Calculated properties

DFT (PBEsol) predicts that Ta₂RbNaS₄ (P-3m1) has an electron effective mass of 0.84 m_0.
HSE06 hybrid DFT predicts that YCo4Ga (F-43m) (-1% uniaxial strain along [001]) has a N(E) within ~0.2 eV of EF of 0.333 states/eV per atom, a spin polarization near the Fermi level of 16.39 %, a maximum spin magnetic moment on a single atom of 2.059 Bohr magnetons, a strain energy per atom of 0.242 meV atom⁻¹ and a tension-positive uniaxial stress of -0.367 GPa. In the lab, unstrained YCo4Ga (alloy, P6/mmm) shows an ordered moment of 0.9 μB (for Co, 293 K, neutron powder diffraction).
SCAN gives zirconium monogermanide (Cmcm) a N(E) within ~0.2 eV of EF of 0.310 states/eV per atom, a Fermi-surface average of vF of 4.316 10⁵ m/s and an energy per atom referenced to the Fm-3m structure of -61.63 meV atom⁻¹.
r2SCAN meta-GGA gives MoSe2 (Pa-3) a magnetic moment of 0.68 μB per atom.
PBEsol on HSE06 bands+SOC predicts that zinc-blende SiGe (F-43m) (+0.5% uniaxial strain along [110]) has a directionally averaged electron mobility at 300 K of 1028 cm2/V·s, a longitudinal electron mobility (parallel to stress, 300 K) of 1422 cm2/V·s, a mean electron mobility transverse to the applied stress at 300 K of 830.1 cm2/V·s, an orientation-averaged mobility of holes at 300 K of 1736 cm2/V·s, a hole mobility along the stress direction at 300 K of 1142 cm2/V·s and a 300 K mobility of holes averaged over directions perpendicular to the stress of 2033 cm2/V·s.
PET-OMat-S (machine-learned potential) gives TlMgAlCl6 (P312) an elastic modulus C44 of 6.83 GPa, a VRH Poisson's ratio of 0.308, an isotropic aggregate VP of 3.221 km s⁻¹, a polycrystalline transverse sound velocity of 1.695 km s⁻¹ and a Debye temperature derived from elastic moduli of 185.3 K.
HSE06 hybrid DFT gives NbInSn (Cmcm) a ΔHf of -0.04 eV/atom.
OFR2 gives Pt₂Mn₃ (P4/mmm) (in the Mn₃Ni₂ lattice) a magnetic moment of 1.77 μB per atom.
OFR2 gives GaAuV₄ (Cmmm) a N(E) within ~0.2 eV of EF of 1.160 states/eV per atom.
PET-OMAD-S+D3(BJ) (machine-learned potential) gives MoW₃S₄Te₄ (P3m1) (-3% biaxial strain parallel to (0001)) a strain energy per atom of 26.47 meV atom⁻¹ and a ⟨σ∥⟩ (tension positive) of -7.544 GPa.
r2SCAN meta-GGA gives dilithium oxide (Fm-3m) (+2.4% uniaxial deformation along [110], cell otherwise fixed) a strain energy per atom of 1.569 meV atom⁻¹ and a tension-positive uniaxial stress of 4.253 GPa.
r2SCAN+SOC predicts that Ti4TaC4 (I4/m) has a N(E) within ~0.2 eV of EF of 0.401 states/eV per atom.